Calculated properties

formula & space group & case & observed & method & ionization potential [eV] \\
\hline
BiSb (11-20) surface & R3m & 11.1 Å film & - & DFT-PBEsol & 4.4 \\
epsilon-GaSe & - & nanosheet, 1 layer & GaSe (P-6m2): ionisation energy 5.4 eV (ultraviolet photoemission in ultrahigh vacuum) & PBE+D3(BJ) & 5.9 \\